Computed values

Formula	Space group	Case	measured	Method	Remark	Result
Ba2ThS6	I41/amd	-	Ba2ThS6 (P42/nmc): band gap 2.46 eV (optical measurement)	hybrid DFT (HSE06)	-	calculated smallest direct gap 1.97 eV
BaCrF5	C2/c, No. 15	-	-	r²SCAN+rVV10	-	calculated smallest direct gap 2.84 eV
SmNi3Sn2	P6/mmm	-	-	DFT-PBE	-	formation energy -0.34 eV/atom
SrSi2O5	C2/c	-	-	DFT-PBE	-	calculated density 4.23 g cm⁻³; energy above the lowest-energy combination of other phases 157 meV per atom; crystal binding energy relative to isolated atoms 6.06 eV/atom
TiBeB	Cmcm, No. 63	-	-	DFT-PBE	-	formation energy -0.19 eV/atom
Li4Mn5O9	P1	-	-	DFT (r2SCAN)	-	calculated density 4.50 g cm⁻³; energy above the lowest-energy combination of other phases 33 meV per atom; crystal binding energy relative to isolated atoms 4.80 eV/atom; DOS at the Fermi level 0.07 per eV per atom
UH2(BH4)	P-3m1, No. 164	-	-	DFT-PBE	-	formation energy -0.14 eV/atom
RbGaO2	C2/c	-	-	DFT (r2SCAN)	-	mean atomic volume 19.3 Å^3/atom
Na3Ba2V2Se8	P1, No. 1	-	-	DFT (r2SCAN)	-	calculated density 4.04 g cm⁻³; energy above the lowest-energy combination of other phases 58 meV per atom; crystal binding energy relative to isolated atoms 3.79 eV/atom
potassium hexachloroniobate(V)	P2_1, No. 4	-	-	hybrid DFT (HSE06)	-	calculated band gap 3.29 eV
alpha-gallium germanium telluride	-	-	-	DFT-PBE	-	formation energy -0.25 eV/atom
SrCo2PtO6	C2/m, No. 12	nonmagnetic calculation	-	r²SCAN+U	-	calculated density 6.47 g cm⁻³
NiTeO4	Pnc2, No. 30	-	-	r²SCAN+U	-	net magnetization 0.00 μB/atom
PbZn2O4	Imma, No. 74	-	-	DFT (r2SCAN)	-	net magnetization 0.00 μB/atom
Na5LiO3	P-1	-	-	DFT-PBE	-	net magnetization 0.00 μB/atom
Lu2AgF7	C2/m, No. 12	-	-	hybrid DFT (HSE06)	-	net magnetization 0.00 μB/atom
Li2Y2Co15	R-3m	-	-	DFT (r2SCAN)	-	calculated density 7.34 g cm⁻³; energy above the lowest-energy combination of other phases 23 meV per atom; crystal binding energy relative to isolated atoms 4.37 eV/atom; DOS at the Fermi level 0.67 per eV per atom
K2AuSb	Cmcm	-	-	DFT (r2SCAN)	-	mean atomic volume 33.9 Å^3/atom
SmLuS2F2	P63mc	-	-	DFT-PBE	4f levels left out	calculated smallest direct gap 3.35 eV
TiTa2Co2Si3	Cmcm, No. 63	-	-	DFT-PBE	-	calculated density 9.20 g cm⁻³; energy above the lowest-energy combination of other phases 47 meV per atom; crystal binding energy relative to isolated atoms 6.35 eV/atom; DOS at the Fermi level 0.57 per eV per atom
Ga2SnTe3	R3m, No. 160	-	-	hybrid DFT (HSE06)	-	calculated smallest direct gap 1.02 eV
lithium orthotantalate	P2/c, No. 13	-	volume 9.40 Å³/atom (diffraction)	DFT (r2SCAN)	-	mean atomic volume 9.3 Å^3/atom
MgSO4	I41/amd	-	-	DFT-PBE	-	net magnetization 0.00 μB/atom
TeO2F2	R-3c	-	-	hybrid DFT (HSE06)	-	calculated smallest direct gap 3.68 eV